crystal; space group; case; method; remark; result; expt.
monoclinic Sn3SSe5; #8; 2D slab, 2L; r2SCAN+D3(BJ); -; "mean distance to the closest neighbouring atom 2.664 Å; separation of the outermost nuclei along the surface normal 9.403 Å; average spacing between neighboring layers 6.209 Å"; -
orthorhombic Hf2CaO5; #63; -; HSE06@PBE; -; "calculated largest spacing between adjacent energy levels near the Fermi level 6.551 eV; calculated E_LUMO − E_HOMO 6.551 eV"; -
Cd10SeSTe8; Pm; -; GGA-PBEsol; -; conduction-band effective mass 0.05 m0; -
cubic spinel In2ZnO4; -; -; GGA-PBEsol; -; "polycrystalline P-wave velocity 5.864 km s⁻¹; v_t (polycrystal) 2.994 km s⁻¹; Θ_D (elastic) 427.7 K"; -
InSbSe3; R3m; -; PBE+D3(BJ); -; calculated minimum direct energy gap 0.534 eV; InSbSe3 (Pnma): band gap 0.92 eV (optical measurement)
hexagonal ordered In0.5Ga0.5S; #186; 2D slab, 3L; r2SCAN+D3(BJ); -; "mean distance to the closest neighbouring atom 2.429 Å; separation of the outermost nuclei along the surface normal 20.93 Å; average spacing between neighboring layers 8.019 Å"; -
Cr; Im-3m; (111) surface, 6.5 Å film; PET-MAD-S 1.6 (machine-learned potential); -; surface energy 3.9 J/m2; Cr (Im-3m): mean surface energy 2.3 J/m² (at the melting point)
bcc Fe; Im-3m; Mo substituting for Fe, 1 in 32; r²SCAN; doubtful; "N(E) within ~0.4 eV of E_F 0.666 states/eV per atom; spin polarisation in the vicinity of the Fermi level -30.09 %; total magnetic moment per cell 75.14 μB; maximum atom-resolved spin moment 2.605 μB"; -